Computed values

We ran DFT (r2SCAN) on NaAl₂Ge₂ (space group P3̄m1, no. 164) and found that its volume is 22.0 Å³/atom.
When Mo₂CH (space group P4/mmm, no. 123) is calculated with DFT (r2SCAN), the crystal density is 8.84 g/cm3, the energy relative to the most stable decomposition products is 141 meV per atom, the cohesion energy is 5.32 eV/atom and the density of states at the Fermi energy is 0.49 per eV per atom.
When BaCuF (space group R3̄m, no. 166) is calculated with DFT (r2SCAN), the volume is 22.5 Å³/atom.
We ran DFT-PBE on LiPtBe₂ (space group Fm3̄m, no. 225) and found that its computed energy gap is 0.00 eV.
We ran a learned potential, on a structure that the potential relaxed and DFT didn't on Mg₂AuH₂ (space group I4/mmm, no. 139) and found that its volume of the MLFF-optimized structure without DFT optimization is 12.11 Å³/atom, its E_f (MLIP energy and geometry, not DFT-relaxed) is -0.238 eV/atom and its MLIP energy above competing phases (MLIP-relaxed structure, no DFT relaxation) is 135 meV per atom.
We ran r²SCAN+rVV10 on Pb2BrClF2 (space group P4/nmm) and found that its volume is 21.0 Å³/atom.
We ran derived from HSE06 and from r²SCAN's bands with HSE06's correction to the gap (with spin-orbit coupling) on NaZnPS4 (space group I-4) and found that its computed band gap with SOC is 4.28 eV.
In experiments on As2S3 (orpiment, P21/c), the density is 3.49 g/cm³ (from X-ray cell). We ran r²SCAN+D4 on As2S3 (space group C2) and found that its crystal density is 3.35 g/cm3.
We ran r²SCAN+rVV10 on Tl₄SrI₆ (space group P4/mnc, no. 128) and found that its magnetization M is 0.00 μ_B/atom.
When ScTiRh₅P₂ (space group P4/mmm, no. 123) (wavelength: 350, thickness: 10) is calculated with r²SCAN, for the best-conducting or the mean polarisation, the lowest plasmon energy for the most conductive or the average polarisation is 18.58 eV.
When ditantalum hydride (space group Cm, no. 8) is calculated with rev-vdW-DF2, the crystal density is 15.63 g/cm3 and the density of states at the Fermi energy is 0.53 per eV per atom.
When NaCaI3 (space group R3c) is calculated with r²SCAN+rVV10, the electron DOS mass is 2.07 m_0, the electron effective mass in the lightest direction is 0.74 m_0, the largest principal value of the conduction-band effective mass tensor is 1.47 m_0, the energy separation to the next conduction band at the CBM is 0.27 eV, the density of states effective mass of holes mdh is 1.98 m_0 and the lowest hole effective mass in any crystal direction is 1.12 m_0.
When CsScF₄ (space group P4/mmm, no. 123) is calculated with DFT (r2SCAN) (remark: without LO-TO splitting), the highest-frequency Γ mode without LO–TO splitting is 497 cm⁻¹.
In experiments on GaSe (P63/mmc), the smallest direct gap is 1.97 eV (powder, diffuse reflectance). We ran hybrid DFT (HSE06) on β-gallium selenide and found that its computed smallest direct gap is 1.90 eV.
We ran DFT (r2SCAN) on RbY₂H₆ (space group I4/mmm, no. 139) and found that its magnetization M is 0.00 μ_B/atom.
We ran r²SCAN+rVV10 on LiCu3HfTe4 (space group P-43m) and found that its ΔHf is -0.52 eV/atom.